At the DFT-HSE06 level, Gd3IO8 (Cmcm) shows a theoretical band-gap energy of 4.08 eV. At the DFT-HSE06 level, FeNi (Pmmn) shows a theoretical band-gap energy of 0.00 eV. At the DFT-HSE06 level, Cu9Ta16O48 (Fmmm) shows a theoretical band-gap energy of 0.00 eV. According to DFT-HSE06, K2NaCaCl5 (Cmc2_1) has a theoretical band-gap energy of 6.41 eV. According to DFT-HSE06, TlCaPuBr6 (P-31c) has a theoretical band-gap energy of 3.30 eV. According to DFT-r2SCAN, Ba6In2Bi (Immm) has a theoretical band-gap energy of 0.00 eV. According to DFT-r2SCAN, Li3CmSb2 (P-3m1) has a theoretical band-gap energy of 0.00 eV. At the DFT-HSE06 level, SrThCu2Ge2 (P-3m1) shows a theoretical band-gap energy of 0.00 eV. At the DFT-HSE06 level, C14H14N2O2S (P-1) shows a theoretical band-gap energy of 3.45 eV. At the DFT-HSE06 level, CrSbSe3 (P2_1/m) shows a theoretical band-gap energy of 0.42 eV. In the lab, CrSbSe3 (Pnma) shows a band gap of 0.7 eV (polycrystal, resistivity against temperature). At the DFT-HSE06 level, PdN2O2 (R-3m) shows a theoretical band-gap energy of 3.01 eV. At the DFT-HSE06 level, MnTh6Cl15 (Im-3m) shows a theoretical band-gap energy of 0.00 eV.